formula, space group, system, theory, remark, result, expt.
W2Ru5Al, Amm2, -, PET-OMAD-S (machine-learned potential), without LO-TO splitting, ω_max(Γ) 358 1/cm, -
Cd4 S1 Se2 Te1, Pmm2, -, DFT-r2SCAN, -, atomic volume 29.4 Å³/atom, -
Rb1 Sb1 Sr1, P4/nmm, -, PET-OMat-S (machine-learned potential), -, formation energy -0.76 eV atom⁻¹, -
Mn₂As (dimanganese arsenide), P4/nmm, -, DFT-r2SCAN, -, cell length a 3.792 Å; c-axis length 6.515 Å; calculated density 6.551 g/cm³; mean nearest-neighbor separation 2.578 Å; d_min(Mn–first shell) 2.564 Å; longest Mn–X distance (X = first-shell neighbor) 3.462 Å, "a = 3.769, c = 6.278 Å (Cu2Sb type)"
In1 Ru1 Zr2, P4/mmm, -, DFT-HSE06, -, minimum optical phonon frequency ω_min at the Γ point (imaginary modes negative) 64.88 1/cm, -
WAuNi2, I-4m2, -, DFT (LDA), -, mean density of states in a window of roughly ±0.2 eV centred on E_F 0.774 states/eV per atom; average electron speed at the Fermi level 2.676 10⁵ m/s, -
Cu1 Lu1 Si1, P6₃mc, "biaxial ε_∥ = +2%, (0001) plane", PET-OMat-S (machine-learned potential), -, atomic volume 17.5 Å³/atom, unstrained Cu1 Lu1 Si1 (P63/mmc): volume = 17.33 Å³/atom (diffraction)
AlB2-type ZrB2, P6/mmm, -, DFT (LDA), -, formation energy -1.10 eV atom⁻¹, "formation enthalpy = -322.6 kJ/mol (C32, 298 K)"
Al3 In3 P5 Sb1, P3m1, -, optB86b-vdW, doubtful: it includes the strain energy of another functional's geometry, formation energy -0.30 eV atom⁻¹, -
V4AuCuC2, P-6m2, -, PET-MAD-S 1.6 (machine-learned potential), -, B_0 171 GPa, -
Ba1 Se2 Zr1, P6₃/mmc, -, DFT-r2SCAN, -, calculated density 6.108 g/cm³; mean nearest-neighbor separation 2.908 Å; cell length a 3.890 Å; c-axis length 16.04 Å; mean bond length between the Ba site and its 6 nearest neighbours 3.247 Å, -
Cu3 In1, Pm3̄m, -, DFT-PBEsol, -, formation energy 0.02 eV atom⁻¹, -
Mn1 Mo2 Pt4 V1, Cmmm, -, SevenNet-l3i5 (machine-learned potential), -, atomic volume 14.9 Å³/atom, -
Ge1 O8 Sr1 V2, P3̄, -, HSE06+BSE, -, lowest direct exciton binding energy 1.870 eV; lowest optically allowed excitonic transition energy 3.115 eV; index of refraction n at a wavelength of 589 nm accounting for electron-hole attraction 2.001, -
F6 Fe1 V1, R3̄, -, AM05, -, mean density of states in a window of roughly ±0.2 eV centred on E_F 0.734 states/eV per atom; spin polarisation in the vicinity of the Fermi level -100 %; largest on-site spin moment 3.924 μB, -
Ga1 Na1 O4 Zn2, I4̄2m, -, MACE-MPA-0 (machine-learned potential), -, atomic volume 12.9 Å³/atom, -
SnSi7C8, P-4m2, -, DFT-PBEsol, doubtful, ε_s 11.0, -
c-boron nitride, -, +2% [001] uniaxial strain, DFT (LDA), -, average electronic part of the relative permittivity 4.546; polarization-averaged long-wavelength refractive index 2.132; double refraction (n_e − n_o) 0.026, "unstrained BN (hexagonal layered (hBN), P63/mmc): size of the birefringence = 0.9 (single crystal, at 250 nm, optically negative, imaging spectroscopic ellipsometry); unstrained BN (zincblende, F-43m): electronic permittivity = 4.46 (300 K), refractive index = 2.117 (nominally at 540-590 nm)"
HgTe (mercury telluride), F4̄3m, "(001) in-plane biaxial strain of +2.4%, no out-of-plane cell relaxation", DFT-r2SCAN, without LO-TO splitting, ω_max(Γ) 89 1/cm, "HgTe (zinc blende, F-43m): highest zone-centre phonon = 116 cm⁻¹ (film, 1.5 K, resonant Raman scattering)"
Ba2ZrGeO6, Fm-3m, on the lattice of Ba2ZrSnO6, DFT-r2SCAN, -, computed VBM–CBM gap 3.40 eV, -
Al1 S4 W1, Cmmm, -, DFT-HSE06, -, mean density of states in a window of roughly ±0.2 eV centred on E_F 0.434 states/eV per atom, -
La1 P1 Pt1, P6₃/mmc, -, DFT-r2SCAN, -, computed VBM–CBM gap 0.00 eV, -
W1 Zr3, Immm, lattice parameters set to Ta₃W values, r2SCAN+D3(BJ)-ATM, -, mean density of states in a window of roughly ±0.2 eV centred on E_F 1.143 states/eV per atom; average electron speed at the Fermi level 4.303 10⁵ m/s, -
NiPd3In2, P-3m1, -, DFT-r2SCAN, -, atomic volume 15.9 Å³/atom, -
Al4 In1 La2 Sn3, Amm2, -, DFT-HSE06, without LO-TO splitting, ω_max(Γ) 267 1/cm, -
In5P3As2, I-4m2, -, DFT-r2SCAN, without LO-TO splitting, ω_max(Γ) 324 1/cm, -
BaGa3Cd, I4mm, -, DFT-r2SCAN, -, minimum optical phonon frequency ω_min at the Γ point (imaginary modes negative) 47.99 1/cm, -
Al1 Hf4 N4, I4/m, lattice parameters set to ScHf₄N₄ values, r2SCAN-L, -, mean density of states in a window of roughly ±0.2 eV centred on E_F 0.324 states/eV per atom, -
NaBeAs, P63/mmc, -, DFT-r2SCAN, -, cell length a 3.814 Å; c-axis length 8.888 Å; calculated density 3.171 g/cm³; mean nearest-neighbor separation 2.511 Å; avg. distance from As to its 3 NNs 2.202 Å, "a = 3.82, c = 8.948 Å (single crystal, powder and single-crystal diffraction), density = 3.16 g/cm³ (Ni2In type, directly measured density)"
Al7 Cu1 La2, P4mm, -, PET-OMAD-S (machine-learned potential), -, formation energy -0.34 eV atom⁻¹, -
Ca3 Cd2 Sb4, C2/m, -, GAM, -, formation energy -0.33 eV atom⁻¹, -
F6 In1 Na1 Tl2, I4/m, -, DFT-HSE06, without LO-TO splitting, ω_max(Γ) 496 1/cm, -